At the WC level, Mg3Zn2O5 (R-3m) shows a harmonic mean of the directional hole effective masses of 1.121 m0. According to r2SCAN, InAu2Sb (Pm) has a density of states within about 0.2 eV of the Fermi energy of 0.388 states/eV per atom and an average v$_F$ of 9.620 10⁵ m/s. At the PET-OMAD-S (machine-learned potential) level, Sr4Mg4Si3Ge (Pm) shows a transverse wave speed c$_T$ in a polycrystalline solid of 3.114 km s⁻¹ and a θ$_D$^el of 350.8 K. According to mBEEF, BaPt2Cu4 (I4/mmm) has a V/N of 16 Å³/atom. According to GFN1-xTB (tight binding), trigonal B$_4$N$_3$As (#156) (-1.2% biaxial strain parallel to (0001)) has a V/N of 8 Å³/atom. At the r2SCAN level, cubic radium thallium tantalum oxide (Ra$_2$TlTaO$_6$) (#225) shows a total (electronic + ionic) dielectric constant of 33. According to PBEsol, monoclinic potassium cadmium tin sulfide (K$_2$CdSnS$_4$) (#5) has a harmonic mean of the directional hole effective masses of 0.867 m0, a VRH shear modulus G of 9.85 GPa, an E$_{VRH}$ of 25.86 GPa, a ν (Hill average) of 0.313 and a polycrystalline longitudinal sound velocity of 3.339 km s⁻¹. At the WC level, orthorhombic HfTi$_2$PtAu$_2$Al$_3$ (#38) shows a calculated energy gap of 0.0 eV. At the PBEsol level, tetragonal Ba-Ca-Mg compound BaCaMg (#107) (+2% biaxial strain in (110), no Poisson relaxation) shows a lowest q = 0 optical phonon frequency ν$_{opt}$ (minus sign if imaginary) of 84.51 cm⁻¹. At the vdW-DF2 level, rhombohedral ZnGeN$_2$ (#160) shows a V/N of 13 Å³/atom. In the lab, ZnGeN2 (Pna21) shows a volume of 11.40 Å³/atom (diffraction). According to HSE06, monoclinic Zn-Ag-Au compound Zn$_8$AgAu (#10) has a formation energy from the elements of 0.0 eV per atom. At the r2SCAN level, SrCaBr2 (R-3m) (-1.5% uniaxial strain along [1-100]) (remark: without LO-TO splitting) shows a top zone-centre optical mode of 157 cm⁻¹. At the SCAN level, tetragonal ordered Sc$_{0.5}$In$_{0.5}$N (#129) shows a CBM effective mass of 0.35 m0. At the r2SCAN level, trigonal ordered In$_{0.25}$Al$_{0.75}$Sb (#156) shows a crystallographic density D$_x$ of 4.599 g cm⁻³, an average nearest-neighbor distance ⟨d$_{NN}$⟩ of 2.695 Å, a cell length a of 4.418 Å, a length of lattice vector c of 14.58 Å and a Sb-site bond length averaged over the 4 nearest neighbours of 2.716 Å. At the r2SCAN level, RbLa2TlSe4 (P-6m2) (on the lattice of RbY2TlSe4) shows a total (electronic + ionic) dielectric constant of 13. At the v2-sregTM level, trigonal Sc-Zn-Ga compound Sc$_3$Zn$_2$Ga (#164) (-0.8% biaxial strain parallel to (0001)) shows a density of states within about 0.2 eV of the Fermi energy of 0.735 states/eV per atom. At the evGW0@r²SCAN level, cubic magnesium oxide (MgO) (#225) shows a calculated energy gap of 8.2 eV. When MgO (Fm-3m) is measured, the band gap is 7.8 eV (magnesia). According to PBEsol, tetragonal SiPtO$_4$ (#109) (remark: doubtful) has a total (electronic + ionic) dielectric constant of 14. According to r2SCAN, tetragonal ordered CdS$_{0.5}$Se$_{0.5}$ (#122) (remark: without LO-TO splitting) has a top zone-centre optical mode of 275 cm⁻¹. According to r2SCAN, 4H-ZnS (shear strain of +6.75% between the [1-100] and [11-20] directions) has a total (electronic + ionic) dielectric constant of 9. Measurements on unstrained ZnS (phase not stated) find a static permittivity of 8.3 (bulk value). According to r2SCAN, tetragonal WO$_3$ (#130) ([110] axis strained uniaxially by +1.5%) has a lowest q = 0 optical phonon frequency ν$_{opt}$ (minus sign if imaginary) of -200.0 cm⁻¹. At the MACE-MPA-0 (machine-learned potential) level, rhombohedral cadmium beryllium telluride (Cd$_2$Be$_5$Te$_7$) (#160) shows a single-crystal elastic constant C44 of 18.86 GPa, a ν (Hill average) of 0.304, a polycrystalline longitudinal sound velocity of 4.066 km s⁻¹, a transverse wave speed c$_T$ in a polycrystalline solid of 2.157 km s⁻¹ and a θ$_D$^el of 241.2 K. At the PBEsol level, Sr2AsBr (R-3m) ((0001) in-plane biaxial strain of +3.6%) shows a lowest q = 0 optical phonon frequency ν$_{opt}$ (minus sign if imaginary) of 61.53 cm⁻¹, a relative permittivity ε$_r$ (electronic contribution, averaged over directions) of 6.011 and a static refractive index n(0) averaged over directions of 2.452. At the MS2 level, cubic Zn-Cu compound ZnCu$_7$ (#225) shows a density of states within about 0.2 eV of the Fermi energy of 0.310 states/eV per atom.